DFT-PBEsol run on Al2CaGe2 (P-3m1) finished: cell volume per atom = 21.3 Å^3/atom; vs measured: volume = 21.68 Å³/atom (293 K, diffraction)